First-principles data

Compound, Symmetry, Case, observed, Theory, Remark, Result
AgAlS2, Pna21, "(010) surface, 11.8 Å film", "AgAlS2 (I-42d): band gap = 3.19 eV (the energy of the direct band-edge exciton, at 300 K, by thermoreflectance spectroscopy, on a single crystal)", PBEsol, -, computed smallest direct gap 2.052 eV
La5AgSn2, I4/mmm, "point defect La_Sn[0], calculated in a cell of 32 atoms", -, LDA, -, density of states within about 0.4 eV of the Fermi level 1.081 states/eV per atom
WAl12, Im-3, "point defect Cd_W, on 1 of 4 sublattice sites", -, r2SCAN, doubtful, density of states within about 0.4 eV of the Fermi level 0.275 states/eV per atom
pyrite-type MgO2, -, "point defect Na_Mg, on 1 of 16 sublattice sites", -, WC, doubtful: it includes the strain energy of another functional's geometry, substitution energy 3.99 eV